First-principles data

Calculations on cubic potassium bismuthide with r2SCAN+rVV10, at 300 K with vibrations yield an equilibrium volume at room temperature (r2SCAN + phonons) of 40.46 Å³/atom. When K3Bi (P63/mmc) is measured, the volume is 45.17 Å³/atom (diffraction). Calculations on Al2GeTe (space group I-42d) with r2SCAN+rVV10, at 300 K with vibrations yield an equilibrium volume at room temperature (r2SCAN + phonons) of 26.70 Å³/atom.